Computed values

Calculations on half-Heusler HfNiSi (-3% biaxial strain parallel to (001)) with GGA-PBEsol (remark: without LO-TO splitting) yield a top zone-centre optical mode of 350 1/cm. Calculations on orthorhombic Mo3ReS8 (Pmm2, no. 25) (+1% biaxial strain parallel to (010)) with PBE+D3(BJ) yield a D(E) averaged from about 0.4 eV below to about 0.4 eV above EF of 0.252 states/eV per atom, an E(ε) − E(0) of 2.315 meV/atom and a mean in-plane stress σ∥ (positive = tensile) of 2.179 GPa. Calculations on double perovskite ScPb2SbO6 ((111) in-plane biaxial strain of -1.5%, no out-of-plane cell relaxation) with GGA-PBE (remark: doubtful: the cells may differ in a second way, such as a distortion that only some of them made, so their differences needn't come from the stated change) yield an E(ε) − E(0) of 6.915 meV/atom and a mean in-plane stress σ∥ (positive = tensile) of -5.535 GPa. Measurements on ZrO2 (tetragonal, P42/nmc) find a smallest direct gap of 5.87 eV (film, nanostructure, 5 nm layers in Al2O3 nanolaminate, Al2O3 absorption subtracted, optical transmission and reflection). Calculations on ZrO2 (P42/nmc) (+2% uniaxial strain along [110]) with GW (G₀W₀@PBE) yield a theoretical Eg (direct) of 5.437 eV. Calculations on LaLuO3 (P3m1) (+2% biaxial strain in the (0001) plane) with PET-OMat-S (machine-learned potential) yield an average volume per atom of 15 Å³ per atom. With GGA-PBE, we obtain for tetragonal Sr2TiSnO6 (P4/mbm, no. 127) a heat of formation of -2.7 eV/atom. With GGA-PBEsol, we obtain for Ga7P4As3 (R3) (-0.5% biaxial strain in the (0001) plane) a strain along the (0001) plane normal of 0.227 %. Calculations on trigonal ScGe2SbTe5 (P3m1, no. 156) with LDA (VWN) yield a theoretical E_gap of 0.4 eV. With PBE+SOC, we obtain for monoclinic Pb2Cd2SSe3 (Pm, no. 6) (remark: doubtful: it includes the strain energy of another functional's geometry) a heat of formation of -0.5 eV/atom. Calculations on triclinic Zr2HfTiO8 (P1, no. 1) with TPSS yield an average volume per atom of 11 Å³ per atom. Calculations on Li7BiO6 (R3) with GGA-PBEsol yield a lattice parameter along the a axis of 5.625 Å, a c-axis length of 15.05 Å, a crystal density of 4.271 g/cm³ and a mean NN distance of 1.929 Å. In experiments on SiC (α, wurtzite, P63mc) at ambient pressure, the electron mass is 0.6 m_e. Calculations on trigonal SiC (P3m1, no. 156) (under 3 GPa) with PBE+D3 yield an electron effective mass of 0.36 mₑ. With MACE-MPA-0+D3(BJ) (machine-learned potential), we obtain for monoclinic MgZn4O5 (C2/m, no. 12) ((001) in-plane biaxial strain of -1.5%, no out-of-plane cell relaxation) an E(ε) − E(0) of 6.038 meV/atom and a mean in-plane stress σ∥ (positive = tensile) of -6.788 GPa. Calculations on Ge3N4 (I-43d) with HSE06@PBE yield a theoretical E_gap of 3.3 eV. Measurements on unstrained NiSi (Pnma) find a band gap of 0 eV (a metal, no gap). With PW91, we obtain for orthorhombic NiSi (Pmmn, no. 59) (+1.2% biaxial strain parallel to (001)) a theoretical E_gap of 0.0 eV. With r²SCAN, we obtain for cubic Mg3CuO4 (Pm-3m, no. 221) ((001) in-plane biaxial strain of +1%, no out-of-plane cell relaxation) a D(E) averaged from about 0.2 eV below to about 0.2 eV above EF of 0.173 states/eV per atom and a mean in-plane stress σ∥ (positive = tensile) of 3.954 GPa.